r2SCAN run on CaH4O2Br2 (space group C2/m) finished: volume = 19.2 Å³/atom
r2SCAN run on V2MoO8 (space group Cmm2), -1% uniaxial strain along [100] finished: volume = 13.1 Å³/atom; vs expt.: unstrained V2MoO8 (Cmm2): volume = 13.18 Å³/atom (diffraction)
optB88-vdW run on Be3ZnSe4 (space group P-43m) finished: volume = 18.8 Å³/atom
HSE06 run on Ta2VN3 (space group P-62c) finished: volume = 10.6 Å³/atom
LDA run on Mg2CaI6 (space group C2/m) finished: volume = 34.1 Å³/atom
MACE-MPA-0 (machine-learned potential) run on Zr2VZn (space group P4/mmm) finished: volume = 18.5 Å³/atom
PET-MAD-S 1.6 (machine-learned potential) run on ordered Sn2.5Si1.5C (space group R3m) finished: volume = 20.5 Å³/atom
HSE06+D3 run on TiW2O8 (space group P-3m1) finished: volume = 15.5 Å³/atom
HSE12+SOC run on Cu3Au-type VIr3, under 9 GPa finished: volume = 13.3 Å³/atom; vs expt.: VIr3 (Pm-3m) at ambient pressure: volume = 13.85 Å³/atom (diffraction)
PBEsol run on Au5Tl (space group Cmmm) finished: volume = 18.1 Å³/atom
r2SCAN run on Cd2Mg2S3Se (space group Pmm2), at 3 GPa finished: volume = 23.7 Å³/atom
HSE06 run on Ag2GeSTe2 (space group P3m1) finished: volume = 22.7 Å³/atom